DFT results

ordered Ga₀.₂₅Al₀.₇₅As in Amm2 by GW (G₀W₀@PBE) → calculated min. direct gap 1.893 eV; vs expt.: Ga0.25Al0.75As (alloy, F-43m): smallest direct gap = 2.42 eV (300 K, Schottky barrier photoresponse)
ordered Hf₀.₅Zr₀.₅S₂ in I4̄m2, at 5 GPa by BLYP (remark: doubtful: so small a gap may close between the k-points) → calculated electronic band gap 0.0 eV
NaLiTiCoO₄ in Cm, +1.5% shear strain between [001] and [010] by PW91 → largest on-site spin moment 2.519 μB
cubic barium zirconium oxide by PBEsol → volume 15 A^3/atom; vs expt.: volume = 14.73 Å³/atom (diffraction)
CdCoMnO₄ in Pmmn by r²SCAN → largest on-site spin moment 2.960 μB
TiVO4 in P21/m by PBE+U → largest on-site spin moment 0.994 μB
InNiPdSn in P3m1 by revPBE → calculated electronic band gap 0.0 eV
LiMg in P4/mmm by vdW-DF → volume 21 A^3/atom
SnGeSeTe in P4mm by PET-OMat-S (machine-learned potential) → E_f -0.3 eV atom⁻¹
LiLaSn₂O₆ in I4̄2m by MACE-MPA-0 (machine-learned potential) → E_f -2.2 eV atom⁻¹
ordered Sn₀.₂₅Si₀.₇₅ in P3̄m1, -0.5% biaxial strain in the (10-10) plane by PBEsol → volume 23 A^3/atom
nickelous oxide in P4/nmm by rev-vdW-DF2 → volume 10 A^3/atom; vs expt.: NiO (Fm-3m): volume = 9.11 Å³/atom (diffraction)
HfNb₃S₈ in Cmmm by MACE-MPA-0 (machine-learned potential) → lowest optical-branch frequency at the BZ center (negative for an imaginary mode) 60.29 cm⁻¹
Fe₂Ni in P3̄m1 by LDA (remark: doubtful: it includes the strain energy of another functional's geometry) → E_f 0.1 eV atom⁻¹
tantalum monoarsenide in P6₃/mmc by PET-OMat-S (machine-learned potential) → Debye temperature from elastic constants 366.3 K
NaMgP in P6₃mc, +2.25% biaxial strain in the (0001) plane, other dimensions held by LDA → average nearest-neighbor distance 2.641 Å, distance from magnesium to the closest atom in its first coordination shell 2.529 Å, maximum distance from Mg to its first-shell neighbors 2.529 Å